r2SCAN gives AlNaSe2 [I-42d, no. 122] (-0.8% uniaxial strain along [110]) a volume of 26 Å³/atom. Experiment gives unstrained AlNaSe2 (C2/c) a volume of 24.88 Å³/atom (diffraction).